MgHF (I2_12_12_1) was studied in PBEsol, where its cell volume per atom equals 25 Å³ per atom.

Within LDA, the Ca-Mg-La compound CaMgLa2 (Pmm2) is found to have a N(E) within ~0.2 eV of EF of 1.140 states/eV per atom and an avg. Fermi velocity vF of 2.930 10⁵ m/s.

Within HISS, SiO2 (C2) (remark: without LO-TO splitting) is found to have a maximum zone-center phonon frequency (no LO-TO splitting) of 1263 cm-1. Measurements on SiO2 (P42/mnm) find a highest zone-centre phonon of 966.2 cm⁻¹ (Raman).

cesium mercury fluoride (Cs2HgF5) (P4/mmm) was studied in HSE12, where its lowest zone-center optical phonon frequency (negative if imaginary) equals 32.97 cm-1.